Calculated properties

Within WC, As2Pd2Sr (P4/nmm, no. 129) is found to have a density of states within about 0.2 eV of the Fermi level of 0.531 states/eV per atom.
Ge2Pt5RuSi (Pm, no. 6) (+1% equibiaxial strain in (100)) was studied in PBE, where its theoretical band gap equals 0.0 eV.
A two-dimensional (2D) nanosheet of MoSe2 (biaxial in-plane strain ε = +2%) was studied in LDA, where its lowest optical phonon at the zone centre (negative if imaginary) equals 167.8 cm⁻¹.
Within EAM (force field), ε-Fe (+1.5% strain applied along the [11-20] axis) (remark: without LO-TO splitting) is found to have a top optical phonon of 261 cm⁻¹.
W3VS8 (Imm2) (+1% uniaxial strain along [100], other dimensions held) was studied in PBE+D3(BJ), where its mean distance to the nearest neighbour equals 2.382 Å, its shortest distance from W to its first shell of neighbours equals 2.381 Å and its longest distance from W to its first shell of neighbours equals 2.412 Å.
Within PBE, CaGa4O7 (C2/c, no. 15) is found to have a volume of 14 Å³ per atom. Experimentally, it has a volume of 13.36 Å³/atom (diffraction).
Within r2SCAN, szomolnokite (H2FeSO5) (C2/c) (+0.75% shear strain between [100] and [010]) (remark: not the ground state) is found to have a net moment of 0.4 μB per atom.
GaN3ScY (P3m1, no. 156) was studied in r2SCAN, where its elastic Debye temperature equals 553.5 K.
WC-type NNb (-3.6% biaxial (10-10) strain at constant perpendicular cell length) was studied in PBE (remark: without LO-TO splitting), where its top optical phonon equals 623 cm⁻¹.
Within r2SCAN, Al2CaHfO6 (R32, no. 155) (P = 7.5 GPa) is found to have a lattice constant a of 5.146 Å, a lattice constant c of 12.33 Å, a density of 6.493 g/cm³, a mean distance to the nearest neighbour of 1.909 Å, a shortest distance from O to its first shell of neighbours of 1.830 Å and a longest distance from O to its first shell of neighbours of 2.026 Å.
Na2TaNbO6 (R3) was studied in MACE-MPA-0 (machine-learned potential), where its elastic constant C44 equals 47.47 GPa, its Poisson's ratio (Hill average) equals 0.278, its longitudinal speed of sound in a polycrystal equals 5.807 km/s, its transverse speed of sound in a polycrystal equals 3.220 km/s and its elastic Debye temperature equals 461.3 K.
Within PBEsol+SOC, MoS4Zr (Cmmm, no. 65) is found to have a density of states within about 0.2 eV of the Fermi level of 0.770 states/eV per atom.
Sc5InN6 (P-3m1) was studied in r2SCAN, where its volume equals 12 Å³ per atom.
Within PBE, Ge3Ta4 (R3m, no. 160) is found to have a volume of 17 Å³ per atom.
NaO (Immm, no. 71) (-3.6% equibiaxial strain in (010)) was studied in HSE06@PBE, where its theoretical band gap equals 3.8 eV.
Within LDA, Br5Cs2IPb2 (Cmmm, no. 65) (+1.6% equibiaxial strain in (010)) is found to have an energy relative to the unstrained cell of 3.715 meV/atom and a mean in-plane stress, positive in tension of 0.899 GPa.